Simulation summary

SrInIO₆ (P312), (0001)-oriented surface by HSE06, with the vacuum from r2SCAN+rVV10 -> ionisation potential at the HSE06 level 6.07 eV, EA (HSE06, most stable surface) 1.72 eV
NaCaSb₃O₉ (R3̄), (0001)-oriented surface by HSE06, with the vacuum from r2SCAN -> ionisation potential at the HSE06 level 6.41 eV, depth of the HSE06 conduction band minimum below the vacuum level 1.65 eV
PbHg(BO₃)₂ (R3̄), (101̄4)-oriented surface by HSE06, with the vacuum from r2SCAN+rVV10 -> ionisation potential at the HSE06 level 7.90 eV, depth of the HSE06 conduction band minimum below the vacuum level 5.77 eV
ilmenite-type TlSbO₃, (0001)-oriented surface by HSE06, with the vacuum from r2SCAN+rVV10 -> ionisation potential at the HSE06 level 5.42 eV, depth of the HSE06 conduction band minimum below the vacuum level 2.16 eV
germanium monosulfide (P1), (010)-oriented surface by HSE06, with the vacuum from r2SCAN+rVV10 -> ionisation potential at the HSE06 level 5.47 eV, EA (HSE06, most stable surface) 3.97 eV [observed: GeS (Pnma): electron affinity = 4.11 eV (photoemission ionisation energy minus band gap); GeS (orthorhombic (GeS-type, Pnma)): ionisation energy = 5.7 eV (photoemission)]
sulvanite-type copper tantalum telluride, (110)-oriented surface by HSE06, with the vacuum from r2SCAN+rVV10 -> ionisation potential at the HSE06 level 4.85 eV, depth of the HSE06 conduction band minimum below the vacuum level 3.12 eV
indium oxybromide (Pmmn), (001)-oriented surface by HSE06, with the vacuum from r2SCAN+rVV10 -> ionisation potential at the HSE06 level 7.92 eV, depth of the HSE06 conduction band minimum below the vacuum level 4.66 eV
Cs2Ba2Mg3(CO3)6 (R-3), (0001) surface by HSE06, with the vacuum from r2SCAN -> ionisation potential at the HSE06 level 3.39 eV, depth of the HSE06 conduction band minimum below the vacuum level -1.37 eV
TlBiO2 (C2/c), (010) surface by HSE06, with the vacuum from r2SCAN -> ionisation potential at the HSE06 level 4.81 eV, depth of the HSE06 conduction band minimum below the vacuum level 2.65 eV
Tl6Se2IBr (Pmn21), (001) surface by HSE06, with the vacuum from r2SCAN+rVV10 -> ionisation potential at the HSE06 level 4.34 eV, EA (HSE06, most stable surface) 3.14 eV
bismuth zinc titanate (I4mm), (110)-oriented surface by HSE06, with the vacuum from r2SCAN+rVV10 -> ionisation potential at the HSE06 level 6.04 eV, EA (HSE06, most stable surface) 3.31 eV
YInF₆ (Pmn2₁), (100)-oriented surface by HSE06, with the vacuum from r2SCAN+rVV10 -> ionisation potential at the HSE06 level 11.04 eV, depth of the HSE06 conduction band minimum below the vacuum level 3.91 eV
thorium nitride iodide (P4/nmm), (001)-oriented surface by HSE06, with the vacuum from r2SCAN+rVV10 -> ionisation potential at the HSE06 level 6.52 eV, EA (HSE06, most stable surface) 2.80 eV
HgAl₂O(BO₃)₂ (R32), (101̄4)-oriented surface by HSE06, with the vacuum from r2SCAN+rVV10 -> ionisation potential at the HSE06 level 8.45 eV, depth of the HSE06 conduction band minimum below the vacuum level 4.20 eV
Pb₃Cu₂Si₂S₈ (C2), (001)-oriented surface, against: CdTe by HSE06, with the vacuum from r2SCAN+rVV10 -> ionisation potential at the HSE06 level 5.13 eV, depth of the HSE06 conduction band minimum below the vacuum level 3.06 eV
ordered ZnTe₀.₅Se₀.₅ (P4̄m2), (100)-oriented surface by HSE06, with the vacuum from r2SCAN+rVV10 -> ionisation potential at the HSE06 level 5.78 eV, EA (HSE06, most stable surface) 3.75 eV